Simulation summary

| Compound | Symmetry | System | expt. | Theory | Remark | Result |
|---|---|---|---|---|---|---|
| Sc4IrAl3 | Pmmm | neutral vacancy on the Sc sublattice (next to 6 Al, 2 Ir and 6 Sc), 32-atom cell, chemical potentials of the pure elements | - | r2SCAN | - | formation energy 1.84 eV |
| Ge2SbTe4 | C2/m | - | - | PBEsol | - | atomic volume 29.5 Å³ per atom |
| Ba5Ca | P-62m | - | - | PET-OMAD-S (machine-learned potential) | - | C44 4.98 GPa; Poisson's ratio (Voigt–Reuss–Hill average) 0.255; aggregate compressional wave velocity VP 1.972 km s⁻¹; polycrystalline shear wave velocity 1.130 km s⁻¹; Debye temperature (elastic) 98.35 K |
| Mo5RuAl2 | P-4m2 | Ge replacing Al, 1/8 substitution | - | HSEsol | - | density of electronic states g(E) within roughly 0.4 eV on either side of the Fermi level 0.430 states/eV per atom |
| SrZnAsF | P4/nmm | - | - | r2SCAN | - | atomic volume 19.2 Å³ per atom |
| BaMgPtGe2 (100) | I-4m2 | 4.4 Å thin film | - | r2SCAN | - | mean NN distance 2.737 Å; film thickness (nucleus to nucleus) 3.579 Å; separation of the closest pair of atoms 2.522 Å |
| L11 AuCu (11-20) | - | 12.7 Å thin film | - | EAM (force field) | - | surface energy 1.66 J/m2 |
| RbTlS (110) | C2/m | 8.4 Å thin film | - | HISS | - | IP 3.97 eV |
| Y4AsSe3 | Cmmm | S replacing Se (site 1 of 2), 1/12 substitution | - | r2SCAN | - | a-axis length 8.153 Å; b-axis length 11.53 Å; c-axis length 4.078 Å; ⟨d⟩ from the doped site to its 6 NNs 2.886 Å; volumetric strain based on volume per atom -0.814 % |
| PoSbBr | P3m1 | free-standing 2D crystal, 2L | - | PET-MAD-S 1.6+D3(BJ) (machine-learned potential) | - | cleavage energy 0.47 J/m2 |
| chalcopyrite CuBSe2 | - | Cl replacing Se, 1/16 substitution | - | HSE06 | - | theoretical E_gap (HOMO-LUMO) 0.000 eV |
| MgCu5 | P6/mmm | neutral vacancy on the Mg sublattice, 36-atom supercell, Cu-rich conditions | - | PET-OMAD-S (machine-learned potential) | - | formation energy 2.24 eV |
| BaAuIn2Si (100) | I4mm | 9.2 Å thin film | - | PET-MAD-S 1.6 (machine-learned potential) | - | surface energy 0.74 J/m2 |
| Y4Au4SiGe3 | Cm | - | - | r2SCAN | - | atomic volume 20.8 Å³ per atom |
| Li2SiO3 | Cmc2_1 | B replacing Si, 1/6 substitution | - | HSE06 | - | theoretical max. energy gap near EF 4.809 eV; theoretical E_gap (HOMO-LUMO) 2.457 eV; net magnetic moment of the simulation cell (spin only) 1 μB; largest single-site spin moment (m_max) 0.420 μB |
| YHg3 (10-10) | P6_3/mmc | 11.3 Å thin film | - | r²SCAN+SOC | - | electron work function 3.59 eV |
| ScAsO3 | R3m | - | - | r²SCAN-L | - | theoretical max. energy gap near EF 4.199 eV; theoretical E_gap (HOMO-LUMO) 4.199 eV |
| Ti2Pt (100) | I4/mmm | 6.3 Å thin film | - | MS-PBEl | - | electron work function 3.51 eV |
| Rb2IBrF2 | Cmcm | - | - | HSE06 | - | mean nearest-neighbour (NN) distance of bromine for a coordination number of 2 2.680 Å |
| Ru | - | substitutional vanadium, dopant: V, 4.17% | - | r2SCAN | - | a-axis length 2.703 Å; c-axis length 4.260 Å; ⟨d⟩ from the doped site to its 12 NNs 2.662 Å; volumetric strain based on volume per atom -0.104 % |
| Zn4S2SeTe | Pm | P replacing S (site 1 of 2), (001) biaxial strain ε = -2.4% (a {10-10} plane of the underlying hexagonal structure), substituted fraction 1/8 | - | PBEsol | - | energy of substitution 1.71 eV |
| SrAuBi (11-20) | P6_3mc | 4.8 Å thin film | - | PBEsol | - | theoretical band gap Eg 0.59 eV |
| MnSe2O5 (001) | C2/c | 12.7 Å thin film | - | HSE06 | - | net spin moment 0.62 μ_B/atom |
| Fe2CoCuN | P4/mmm | C replacing N, 1/8 substitution | - | PBEsol | - | a-axis length 3.685 Å; c-axis length 3.682 Å; ⟨d⟩ from the doped site to its 6 NNs 1.847 Å; volumetric strain based on volume per atom -0.053 % |
| Sc4NS | C2/m | - | - | HSE12s | - | density of electronic states g(E) within roughly 0.4 eV on either side of the Fermi level 0.480 states/eV per atom |
| MgBe2N2 (10-11) | P-3m1 | 9.1 Å thin film | - | r²SCAN+D3(BJ)-ATM | - | surface energy 1.46 J/m2 |
| TlFeSe2 (100) | C2/m | 10.3 Å thin film | - | LDA | not the ground state; doubtful | electron work function 4.18 eV |
| HfTi4Te10 | P-3m1 | As replacing Te (site 5 of 5), 1/30 substitution | - | PET-OMat-S (machine-learned potential) | doubtful: it includes the strain energy of another functional's geometry | energy of substitution 0.75 eV |
| BaAuSn | P-6m2 | - | - | HSE06 | - | theoretical band gap Eg 0.00 eV |
| Fe2PdNi | I4/mmm | (100) surface, 7.2 Å film | - | HSE06 | doubtful: it includes the strain energy of another functional's geometry | surface energy 1.83 J/m2 |
| CaPd6As4 | P-6m2 | Si replacing As (9-fold site), 1/12 substitution | - | vdW-DF3-opt2 | - | density of electronic states g(E) within roughly 0.4 eV on either side of the Fermi level 0.536 states/eV per atom |
| MgCN2 | R-3m | - | a = 3.273, c = 14.128 Å (powder X-ray diffraction) | r2SCAN | - | a-axis length 3.255 Å; c-axis length 14.13 Å |